DFT results

Task: estimate the r2SCAN result for orthorhombic SiOSe [I212121].
Answer: electronic permittivity by r2SCAN 3.87

Task: estimate the r2SCAN result for hexagonal Sr3Co(CN)3 [P63/m].
Answer: lattice thermal conductivity in its best direction at 300 K by the Boltzmann equation in r2SCAN 3.30 W/(m K)

Task: estimate the r2SCAN+rVV10 result for MgTeBr [P2/m].
Answer: calculated band gap 0.61 eV

Q: What does r2SCAN+rVV10 give for the orthorhombic (NO2)SbF6 (1 0 1) surface [Cmmm]?
A: The surface energy is 0.28 J/m2.

Q: What does r2SCANh give for monoclinic AgMgF5 [C2/c]?
A: The formation energy is -2.29 eV/atom.

Task: estimate the r2SCAN result for Tm2O3 [C2/m] (remark: 4f levels left out).
Answer: calculated band gap 4.76 eV
Experimentally, Tm2O3 (Ia-3) has a band gap of 5.4 eV (optical edge).

Q: What does r2SCAN give for cubic SmAu2Sn [Fm-3m]?
A: The formation energy is -0.72 eV/atom.

Q: What does PBEsol give for tetragonal La5Mg [P4/mmm]?
A: The formation energy is -0.02 eV/atom.